Simulation summary

| Crystal | Symmetry | Case | Functional | Remark | Result | experimental value |
|---|---|---|---|---|---|---|
| MnCr2Se4 | P-1 | -3% biaxial strain in the (001) plane, other dimensions held | LDA | - | computed bandgap 0.00 eV | - |
| rhombohedral C2 Mg1 Na2 O6 | R-3m | - | TPSS | - | m_h* (harmonic average over directions) 1.746 m₀ | - |
| chalcopyrite CdSiAs2 | - | (100) plane strained biaxially by +1% | HSE06 | - | computed bandgap 1.36 eV | unstrained CdSiAs2 (I-42d): band gap = 1.6 eV |
| monoclinic Al2 In1 N2 P1 | Cm | - | MS1 | - | computed bandgap 0.00 eV | - |
| tetragonal C1 Cr2 La1 Si2 | P4/mmm | -0.5% axial strain in the [001] direction | PBEsol | - | lowest optical phonon frequency at Γ (imaginary shown as negative) 165.5 cm^-1 | - |
| TeP2O6F2 | P-3 | - | r2SCANh | - | computed bandgap 5.03 eV | - |
| monoclinic cadmium mercury oxide CdHg3O4 | Pm | +2% biaxial strain in (010), no Poisson relaxation | PET-MAD-S 1.6+D3(BJ) (machine-learned potential) | without LO-TO splitting | top zone-centre optical mode 575 cm^-1 | - |
| hexagonal nickel tin antimonide Ni6SnSb | P-6m2 | - | PBEsol+DMFT | - | computed bandgap 0.00 eV | - |
| monoclinic gallium aluminum arsenide GaAl4As5 | Cm | - | HISS | - | volume per atom 22.6 Å^3/atom | - |
| ZrCu5 | F-43m | - | r2SCAN | - | volume per atom 13.2 Å^3/atom | - |
| rhombohedral Mg3 Se2 Te2 Zn1 | R3m | - | HSE06 | - | lowest optical phonon frequency at Γ (imaginary shown as negative) 35.35 cm^-1 | - |
| rhombohedral intermetallic Sr2PdZn | R3m | - | r2SCAN | - | DOS within ~0.2 eV of E_F 0.574 states/eV per atom; average band velocity magnitude at E_F 5.355 10⁵ m/s | - |